First-principles data

When Pb2ZrNbO6 (R3m) is calculated with rSCAN, the density of states N(E) averaged over approximately EF ± 0.2 eV is 0.388 states/eV per atom. When Sc2TaNbO8 (Pnc2) is calculated with MACE-MPA-0 (machine-learned potential) (remark: without LO-TO splitting), the highest optical phonon frequency at Γ is 813 cm⁻¹. When CrFeBP (Pmn21, no. 31) is calculated with DFT (PBE), the a is 3.400 angstrom, the lattice parameter b is 5.514 angstrom, the cell length c is 4.176 angstrom, the density ρ is 6.346 g/cm^3 and the ⟨dNN⟩ is 2.141 angstrom. In the lab, SrRuO3 (phase not stated) at ambient pressure shows a band gap of 0 eV (metallic, no gap). When cubic SrRuO3 (at 5 GPa) is calculated with DFT-LDA, the computed bandgap energy is 0.00 eV. When Lu3Mn2Si3 (Cmcm, no. 63) is calculated with DFT (PBE), the net magnetic moment μ is 0.00 μ_B/atom. When Ba3ZrTi2O9 (P4mm, no. 99) (-3.6% biaxial strain in the (001) plane, other dimensions held) is calculated with AM05, the computed lowest direct band-gap energy E_dir is 2.166 eV. We ran SevenNet-l3i5 (machine-learned potential) on stannite Cu2CdSnS4 (I-42m, no. 121) (-2.4% biaxial strain in the (001) plane) and found that its energy difference ΔE with respect to the unstrained lattice is 5.054 meV/atom and its half-trace of the in-plane stress tensor (compression negative) is -1.571 GPa. When HfSn3O8 (C2/m, no. 12) is calculated with DFT (PBE), the computed lowest direct band-gap energy E_dir is 1.990 eV. Measurements on Li (Im-3m) find a volume of 21.05 Å³/atom (20 K, diffraction). We ran DFT (PBEsol) on Li (Im-3m, no. 229) (started as bcc) and found that its atomic volume is 20.3 A^3/atom. When HfTiN2 (P4/mmm, no. 123) is calculated with r2SCAN meta-GGA, the atomic volume is 10.6 A^3/atom. We ran r2SCAN meta-GGA on PbSrTi2O6 (Fm-3m) and found that its a is 7.854 angstrom, its density ρ is 6.670 g/cm^3, its ⟨dNN⟩ is 2.126 angstrom, its shortest bond length from Sr to its first coordination sphere is 2.777 angstrom and its longest Sr–X distance (X = first-shell neighbor) is 2.777 angstrom. As measured, Zn3In2S6 (P3m1) has a = 3.87, c = 18.9 Å (X-ray diffraction). As measured, Zn3In2S6 (hexagonal) has a density of 4.31 g/cm³ (calculated from lattice parameters). We ran rev-vdW-DF2 on Zn3In2S6 (P3m1, no. 156) and found that its a is 3.882 angstrom, its cell length c is 18.32 angstrom, its density ρ is 4.295 g/cm^3 and its ⟨dNN⟩ is 2.388 angstrom. When In4P3As (Cm, no. 8) (+1.5% biaxial strain in the (001) plane, other dimensions held) is calculated with rSCAN, the CBM effective mass is 0.05 m_0. We ran PET-MAD-S 1.6 (machine-learned potential) on Sn5SSe2Te2 (Imm2, no. 44) and found that its heat of formation is -0.34 eV per atom. When NbMo3Se8 (P-6m2) is calculated with rev-vdW-DF2, the computed bandgap energy is 0.00 eV. When NiAs-type NiTe (-0.5% biaxial strain in the (0001) plane) is calculated with PW91, the computed bandgap energy is 0.00 eV. When WGeSi (Amm2, no. 38) (+1% uniaxial strain along [010]) is calculated with DFT (PBE), the atomic volume is 14.7 A^3/atom. We ran DFT (PBE) on HfTi2VO8 (Cm, no. 8) (-3% biaxial strain in the (001) plane) and found that its longest Hf–X distance (X = first-shell neighbor) is 2.501 angstrom and its ε⊥ (normal to the (001) plane) is 2.965 %. We ran DFT (PBE) on Heusler VMn2Al (remark: doubtful) and found that its atomic volume is 12.3 A^3/atom. We ran DFT (PBE) on BaAg2Se2 (I4/mmm, no. 139) (-2% biaxial strain in the (001) plane) and found that its ε⊥ (normal to the (001) plane) is 1.772 %. When CuZnO2 (P3m1, no. 156) is calculated with DFT (PBE), the density of states N(E) averaged over approximately EF ± 0.2 eV is 0.625 states/eV per atom and the average Fermi velocity is 2.258 10⁵ m/s. As measured, SiC (P63mc) has a band gap of 2.9 eV (6H). We ran DFT (PBE) on 6H-SiC (P63mc, no. 186) (started as P63mc (form 2)) and found that its computed bandgap energy is 2.10 eV. When SiHfS4 (Cmmm) is calculated with PET-OMAD-S (machine-learned potential), the atomic volume is 19.2 A^3/atom. When YAgSeTe (R3m, no. 160) is calculated with PET-OMat-S+D3(BJ) (machine-learned potential), the VRH shear modulus G is 19.94 GPa, the polycrystalline Young's modulus (Hill) is 53.90 GPa, the C11 is 101.1 GPa, the C12 is 44.41 GPa, the C13 is 46.73 GPa and the C33 is 72.61 GPa. In the lab, PbZrO3 (Amm2) shows a = 4.134, b = 5.89, c = 5.897 Å (diffraction, on the paper's own axes). In the lab, unstrained PbZrO3 (Pbam) shows a density of 8.3 g/cm³. We ran DFT (PBE) on PbZrO3 (Amm2, no. 38) (-1% biaxial strain in the (001) plane) and found that its a is 4.124 angstrom, its lattice parameter b is 5.867 angstrom, its cell length c is 6.137 angstrom, its density ρ is 7.748 g/cm^3, its ⟨dNN⟩ is 2.107 angstrom and its shortest bond length from Zr to its first coordination sphere is 2.022 angstrom. When Si2CO6 (C2, no. 5) is calculated with DFT-LDA, the atomic volume is 9.9 A^3/atom. In experiments on GaAs (F-43m), the Poisson's ratio is 0.244 (isotropic average of measured elastic constants), the microindentation hardness is 720 kgf/mm², the longitudinal speed of sound is 5150 m/s, or 5.15 km/s and the transverse speed of sound is 3.35 km/s (300 K). In experiments on GaAs (cubic, F-43m), the Debye temperature is 344 K. When WZ GaAs is calculated with GFN1-xTB (tight binding), the C44 is 23.48 GPa, the ν (Hill average) is 0.272, the calculated Vickers hardness (empirical relation) is 4.458 GPa, the polycrystalline longitudinal sound velocity is 4.345 km/s, the isotropic aggregate VS is 2.432 km/s and the θD from elastic constants is 279.2 K. When Pb3Si3C4Ge2 (P3m1, no. 156) (-3% uniaxial strain along [1-100]) is calculated with DFT (PBE), the density of states N(E) averaged over approximately EF ± 0.4 eV is 0.183 states/eV per atom. When MnTe (P63/mmc, no. 194) (+2.4% biaxial strain in the (0001) plane) is calculated with DFT (PBEsol) (remark: doubtful), the density of states N(E) averaged over approximately EF ± 0.2 eV is 0.405 states/eV per atom. In the lab, CdS (greenockite, P63mc) shows a formation enthalpy of -161.9 kJ/mol (298.15 K). When CdS (P63/mmc, no. 194) is calculated with DFT (PBEsol), the heat of formation is -0.52 eV per atom. We ran DFT (PBE) on edgarbaileyite (Hg6Si2O7) (-1% uniaxial strain along [010]) and found that its reciprocal of the direction-averaged inverse hole effective mass is 0.679 m_0. When NbSiC2 (P3m1, no. 156) (-0.75% uniaxial strain along [1-100]) is calculated with CHGNet 0.3.0 (machine-learned potential), the energy difference ΔE with respect to the unstrained lattice is -0.459 meV/atom and the applied uniaxial stress (σ > 0 for tension) is -0.558 GPa.